According to optB86b-vdW, FeB-type TiSi (Pnma) (+0.5% biaxial strain in the (001) plane) has a density of states within about 0.2 eV of the Fermi level of 0.309 states/eV per atom, an energy relative to the unstrained cell of 0.700 meV/atom and a mean in-plane stress, positive in tension of 1.575 GPa. At the DFT-PBEsol level, cubic ZrS2 (No. 227) shows a bulk modulus of 42 GPa. Experimentally, ZrS2 (P-3m1) has a bulk modulus of 32.7 GPa (powder, synchrotron XRD without pressure medium).